scheelite-type potassium tetraoxotechnetate(VII), -1.6% biaxial strain in the (001) plane by HSE06 → calculated direct gap E_g,dir 4.791 eV
C34H20F4O2 [P-1], at 6 GPa by HSE06+D3(BJ) → calculated direct gap E_g,dir 1.500 eV
trigonal CdZn5SSe5 [P3m1], -0.8% uniaxial strain along [11-20] by HSE06 → calculated direct gap E_g,dir 2.288 eV
C6H4F4Br2P2 [P-1], at 4.5 GPa by RS-DDH → calculated direct gap E_g,dir 4.548 eV
rhombohedral CdGaSbS [R3m] by CAM-B3LYP → calculated direct gap E_g,dir 3.393 eV
orthorhombic HfTi2Pt4Sb4 [Ama2] by HSE06 → calculated direct gap E_g,dir 1.371 eV
monoclinic C2H4N4 [P2_1/c], at 1 GPa by rVV10 → calculated direct gap E_g,dir 4.596 eV
tetragonal lutetium orthoniobate [I4_1/a], on the lattice of LuBiO4 by r2SCAN+D3(BJ) → calculated direct gap E_g,dir 4.246 eV
tetragonal indium(II) sulfide [P4_12_12] by DD-RSH-CAM → calculated direct gap E_g,dir 3.234 eV, median energy of optical excitations 5.790 eV; vs experimental value: InS (β, orthorhombic): smallest direct gap 2.58 eV
higher manganese silicide Mn4Si7, +0.8% uniaxial strain along [001] by r2SCAN → calculated direct gap E_g,dir 1.048 eV; vs experimental value: Mn4Si7 (P-4c2): smallest direct gap 0.9 eV (film, optical absorption)
monoclinic C2H4N2NiSe4 [P2_1/c], on the lattice of C2H4N2NiS4 by HISS → calculated direct gap E_g,dir 3.031 eV
orthorhombic CsPbBr3 [Pnma], +2% uniaxial strain along [001], other dimensions held by HSE06 → calculated direct gap E_g,dir 3.895 eV
alpha-quartz GeO2 [P3121] by ωB97X → calculated direct gap E_g,dir 10.65 eV; vs experimental value: band gap 6.6 eV (hexagonal, quartz type)
N-diniobium pentoxide, -3.6% biaxial strain in the (001) plane by HSE06 → calculated direct gap E_g,dir 3.751 eV, strain-induced change in total energy 47.69 meV/atom, ⟨σ_∥⟩ (tension positive) -14.88 GPa; vs experimental value: unstrained Nb2O5 (orthorhombic T-phase, Pbam): band gap 3.42 eV (powder, UV-vis spectroscopy)
rock-salt cadmium monoxide, +1.5% uniaxial strain along [001] by HSE03 → calculated direct gap E_g,dir 1.864 eV; vs experimental value: unstrained CdO (rocksalt, Fm-3m): smallest direct gap 2.3 eV (optical band gap)
NaAlSe2 [I-42d] by HSE12 → calculated direct gap E_g,dir 3.953 eV, hole effective mass (harmonic mean over directions) 0.593 m₀